DFT results

Crystal & Symmetry & Theory & Remark & Atomic volume [Å^3/atom] & experiment \\
\hline
Bi2Te2S & R-3m & LDA & - & 30 & volume = 32.29 Å³/atom (diffraction) \\
BaCa2As2 & Cmc21 & SevenNet-l3i5 (machine-learned potential) & - & 32 & - \\
LuNbO$_{4}$ & P2/c, no. 13 & r²SCAN & - & 12 & - \\
AlBiO$_{6}$RuTi & R3, no. 146 & GGA-PBE & - & 11 & - \\
ordered GaTe$_{0.5}$Se$_{0.5}$ & Cm, no. 8 & MACE-MPA-0+D3(BJ) (machine-learned potential) & - & 27 & - \\
BiGe$_{2}$SbSe$_{4}$Te & Cm, no. 8 & GGA-PBEsol & - & 27 & - \\
Si$_{4}$TaTiV$_{2}$ & Pmm2, no. 25 & PET-MAD-S 1.6 (machine-learned potential) & doubtful: it relaxed to a cell whose proportions differ from the given one's by over 8% & 14 & - \\
Cd$_{4}$HgS$_{6}$Zn & Pm, no. 6 & MACE-MPA-0+D3(BJ) (machine-learned potential) & - & 24 & - \\
ordered WS$_{0.5}$Se$_{1.5}$ & C2/m, no. 12 & LDA & - & 19 & - \\
AuSn$_{3}$Zr$_{5}$ & P6$_{3}$/mcm, no. 193 & GGA-PBE & - & 22 & - \\
Fe$_{6}$Ge$_{6}$Zr & P6/mmm, no. 191 & MACE-MPA-0 (machine-learned potential) & - & 14 & volume = 13.59 Å³/atom (diffraction) \\
Al$_{5}$AsGaN$_{4}$P & P3, no. 143 & LDA & - & 13 & - \\